DFT results

Formula & Space group & Method & Bulk modulus [GPa] & measured \\
\hline
CaGaSiAs3 & Cc & r²SCAN+rVV10 & 59 & - \\
BC$_{2}$P & I$\bar{4}$2d & DFT-r2SCAN & 283 & - \\
Ta2Fe3Co & P63/mmc & DFT-r2SCAN & 192 & - \\
Rb$_{2}$ZnSnTe$_{4}$ & C2/c & r²SCAN+rVV10 & 19 & - \\
Na4OI2 & I4/mmm & r²SCAN+rVV10 & 26 & bulk modulus 52 GPa (tetragonal) \\
NiMn$_{5}$N$_{5}$ & C2/m & DFT-r2SCAN & 174 & - \\
Al$_{2}$Ge$_{4}$O$_{11}$ & P$\bar{1}$ & r²SCAN+D4 & 52 & - \\
CaMgZn2O4 & Pmn21 & DFT-r2SCAN & 120 & - \\
RuCuZn$_{4}$ & Amm2 & DFT-r2SCAN & 139 & - \\
IrTe2 & Pa-3 & r²SCAN+rVV10 & 126 & bulk modulus 126 GPa (powder) \\
TiTc$_{2}$Sb & Fm$\bar{3}$m & DFT-PBEsol & 232 & - \\
ErCoSb & F-43m & DFT-PBEsol & 108 & - \\
HgGa$_{2}$SiAs$_{4}$ & I$\bar{4}$2m & DFT-r2SCAN & 70 & - \\
SrPt$_{2}$B$_{2}$C & I4/mmm & DFT-r2SCAN & 179 & - \\
orthorhombic Ag$_{3}$Sn & - & r²SCAN+rVV10 & 97 & - \\
Cu4TeS3 & I-42m & r²SCAN+rVV10 & 88 & - \\